Simulation summary

crystal & space group & system & functional & remark & result & experimental value \\
\hline
trigonal Se & P3121 & +4.5% biaxial strain in the (0001) plane & rev-vdW-DF2 & doubtful: two programs disagree under rev-vdW-DF2 & mean lattice thermal conductivity at 300 K 1.635 W/(m K); lattice thermal conductivity across the c axis at 300 K 0.747 W/(m K); mean lattice thermal conductivity at 300 K with a single isotope of each element 1.663 W/(m K) & unstrained Se (gray (trigonal), P3121): thermal conductivity 1.37 W/(m K) (in the basal plane, 273 K); unstrained Se (hexagonal, P3121): thermal conductivity 2.1 W/(m K) (polycrystal, 298 K) \\
SnSi7 & Amm2 & - & PET-OMAD-S (machine-learned potential) & - & mean lattice thermal conductivity at 300 K 30.95 W/(m K); mean lattice thermal conductivity at 300 K with a single isotope of each element 33.29 W/(m K) & - \\
rhombohedral BiAlO3 & R3c & - & PET-OMat-S (machine-learned potential) & - & mean lattice thermal conductivity at 300 K 4.177 W/(m K); lattice thermal conductivity across the c axis at 300 K 4.000 W/(m K); lattice thermal conductivity along the c axis at 300 K 4.531 W/(m K); mean lattice thermal conductivity at 300 K with a single isotope of each element 4.178 W/(m K) & - \\
Sc2In2GaN5 & R3m & - & r2SCAN & doubtful & mean lattice thermal conductivity at 300 K 4.726 W/(m K); lattice thermal conductivity along the c axis at 300 K 3.170 W/(m K); mean lattice thermal conductivity at 300 K with a single isotope of each element 4.732 W/(m K) & - \\
MgZnO2 & Cmmm & at 1.5 GPa & r2SCAN & - & mean lattice thermal conductivity at 300 K 27.18 W/(m K); mean lattice thermal conductivity at 300 K with a single isotope of each element 28.90 W/(m K) & - \\
zircon-type yttrium vanadate & - & - & PET-OMat-S (machine-learned potential) & - & mean lattice thermal conductivity at 300 K 7.013 W/(m K); lattice thermal conductivity across the c axis at 300 K 5.862 W/(m K); lattice thermal conductivity along the c axis at 300 K 9.317 W/(m K); mean lattice thermal conductivity at 300 K with a single isotope of each element 7.025 W/(m K) & thermal conductivity 9.6 W/(m K) (zircon, single crystal, along a, 300 K, undoped), thermal conductivity 8.9 W/(m K) (in the basal plane, 295 K, quasi-one-dimensional flash method), thermal conductivity 9.5 W/(m K) (single crystal, along c, undoped, approximate literature average) \\
SrCaF4 & P4/mmm & 1 + 1 superlattice & r2SCAN & doubtful & mean lattice thermal conductivity at 300 K 5.840 W/(m K); lattice thermal conductivity across the c axis at 300 K 6.379 W/(m K); lattice thermal conductivity along the c axis at 300 K 4.761 W/(m K); mean lattice thermal conductivity at 300 K with a single isotope of each element 5.852 W/(m K) & SrCaF4 (alloy, Fm-3m): thermal conductivity 3.38 W/(m K) (295 K) \\
NaCaCdSb & F-43m & - & r2SCAN & - & mean lattice thermal conductivity at 300 K 0.717 W/(m K); mean lattice thermal conductivity at 300 K with a single isotope of each element 0.720 W/(m K) & - \\
BaAgP & I4_1md & - & PET-OMat-S (machine-learned potential) & - & mean lattice thermal conductivity at 300 K 1.841 W/(m K); lattice thermal conductivity across the c axis at 300 K 1.997 W/(m K); lattice thermal conductivity along the c axis at 300 K 1.530 W/(m K); mean lattice thermal conductivity at 300 K with a single isotope of each element 1.847 W/(m K) & - \\
Ca2AuP & R3m & - & r2SCAN & doubtful & mean lattice thermal conductivity at 300 K 1.688 W/(m K); lattice thermal conductivity along the c axis at 300 K 1.465 W/(m K) & - \\
Al2BP3 & I-4m2 & - & PET-OMAD-S (machine-learned potential) & - & mean lattice thermal conductivity at 300 K 48.58 W/(m K); lattice thermal conductivity across the c axis at 300 K 53.58 W/(m K); mean lattice thermal conductivity at 300 K with a single isotope of each element 48.95 W/(m K) & - \\
MgHgSe2 & R3m & - & r2SCAN & doubtful & mean lattice thermal conductivity at 300 K 2.069 W/(m K); lattice thermal conductivity along the c axis at 300 K 1.318 W/(m K); mean lattice thermal conductivity at 300 K with a single isotope of each element 2.101 W/(m K) & - \\
zinc blende gallium monoarsenide & F-43m & - & PET-OMat-S (machine-learned potential) & - & mean lattice thermal conductivity at 300 K 31.08 W/(m K); mean lattice thermal conductivity at 300 K with a single isotope of each element 31.69 W/(m K) & thermal conductivity 0.45 W/(cm K) (n-type) \\
Ga4P3As & P3m1 & - & PET-OMAD-S (machine-learned potential) & - & mean lattice thermal conductivity at 300 K 36.68 W/(m K); lattice thermal conductivity across the c axis at 300 K 40.51 W/(m K); lattice thermal conductivity along the c axis at 300 K 29.03 W/(m K); mean lattice thermal conductivity at 300 K with a single isotope of each element 37.95 W/(m K) & - \\
KNaMg2As2 & P4mm & - & r2SCAN & - & mean lattice thermal conductivity at 300 K 1.671 W/(m K); lattice thermal conductivity across the c axis at 300 K 2.191 W/(m K); lattice thermal conductivity along the c axis at 300 K 0.630 W/(m K); mean lattice thermal conductivity at 300 K with a single isotope of each element 1.711 W/(m K) & - \\
Li2GeO3 & Cmc21 & - & r2SCAN & - & mean lattice thermal conductivity at 300 K 12.41 W/(m K); mean lattice thermal conductivity at 300 K with a single isotope of each element 12.70 W/(m K) & - \\